Calculated properties

[HSE06 hybrid DFT] tetragonal PbBi2V2MoO12 (#81): calculated electronic band gap = 2.91 eV
[r2SCAN meta-GGA] cubic LuNi (#221): calculated electronic band gap = 0.00 eV
[DD-r²SCANH with spin-orbit coupling] MgZn3O4 (Cm): calculated electronic band gap = 4.21 eV; vs measured: Mg0.25Zn0.75O (alloy, wurtzite, P63mc): band gap 3.8 eV (film, 300 K, optical absorption)
[HSE06 hybrid DFT] monoclinic Ge2SeS (#11): calculated electronic band gap = 1.54 eV; vs measured: Ge2SeS (alloy, Pnma): band gap 1.28 eV (optical absorption)
[HSE06 hybrid DFT] tetragonal BaCd2As2 (#139): calculated electronic band gap = 0.43 eV; vs measured: BaCd2As2 (P-3m1): band gap 0.73 eV (powder, photoluminescence)
[HSE06 hybrid DFT] CuAlP4 (P41): calculated electronic band gap = 1.59 eV
[GW (G0W0@r²SCAN)] rhombohedral Ba3Sr3Be2O8 (#155), start: r²SCAN: calculated electronic band gap = 5.18 eV
[GW (G0W0@r²SCAN)] orthorhombic TaNbO4F2 (#62), start: r²SCAN: calculated electronic band gap = 4.54 eV
[G0W0 with spin-orbit coupling] cubic TlIn3P4 (#215): calculated electronic band gap = 0.74 eV
[HSEsol] tetragonal ScZrIr2 (#123): calculated electronic band gap = 0.00 eV
[HSE06 hybrid DFT] tetragonal Ca3Al2Hf2SiO12 (#142): calculated electronic band gap = 6.34 eV
[HSE06 hybrid DFT] triclinic PdAl5F18 (#2): calculated electronic band gap = 2.92 eV